Compound, Space group, Case, Functional, Remark, Result, measured
ordered InSe0.5S0.5, "R3m, No. 160", "2D sheet, 4 layers", HSE06@PBE, -, calculated smallest direct gap 1.393 eV, -
chalcopyrite magnesium germanium phosphide, -, "neutral phosphorus-site vacancy (V_P), 32-atom cell, from the pure elements", DFT-PBE, -, formation energy 2.08 eV, -
OsSe2, Pnnm, -, SevenNet-l3i5 (machine-learned potential), -, volume 18.8 Å³/atom, OsSe2 (Pa-3): volume = 17.52 Å³/atom (diffraction)
GeSi2, "I-4m2, No. 119", "neutral silicon self-interstitial (Si_i), 30-atom cell, Si-rich", MACE-MPA-0 (machine-learned potential), -, formation energy 2.68 eV, -
PbSnBr4, "C2/m, No. 12", "2D sheet, 1 layer", WC, -, ionization energy 6.59 eV, -
(11-20) Ti2Pt2GeSi surface, "R3m, No. 160", 4.2 Å film, DFT (r2SCAN), -, electron affinity 4.16 eV, -
ScGa3O6, "R3, No. 146", -, DFT (r2SCAN), doubtful: two programs disagree under PBEsol, hole mass (harmonic mean over directions) 1.946 m_e, -
WSSe, "R3m, No. 160", "2D sheet, 1 layer", HSE06@PBE, doubtful, ionization energy 6.01 eV, -
TeS3, "Im-3m, No. 229", "phosphorus at the tellurium position (P_Te), 1 in 8", DFT (LDA), -, substitution energy -0.45 eV, -
(10-10) CoCu surface, "P6_3/mmc, No. 194", 6.5 Å film, SevenNet-0 (machine-learned potential), -, surface energy 1.69 J/m2, -
α-NiS, P63/mmc, "(11-20) surface, 5.1 Å film", DFT-PBEsol, -, surface energy 0.66 J/m2, -
BaSrCl4, P4/mmm, "(101) surface, 4.1 Å film", DFT-PBEsol, -, surface energy 0.21 J/m2, -
W2Mo2S5Te3, Cm, "sheet, 1 layer", PBE+D3(BJ), -, cleavage energy 0.48 J/m2, -
(001) rocksalt tin monoselenide surface, -, 15.0 Å film, BLYP, -, electron affinity 3.54 eV, "SnSe (orthorhombic (GeS-type, Pnma)): electron affinity = 4.03 eV ((100) face, photoemission plus optical absorption)"
CrHf2CN2, P3m1, -, DFT-PBEsol, -, shear modulus (Hill average) 171.2 GPa; Young's modulus (Hill average) 418.7 GPa; elastic constant C11 509.7 GPa; elastic constant C12 149.8 GPa; elastic constant C13 145.8 GPa; elastic constant C33 384.3 GPa, -
TiSi (titanium monosilicide), "Cmmm, No. 65", "(010) facet, 8.4 Å film", DFT-PBEsol, -, work function 3.37 eV, -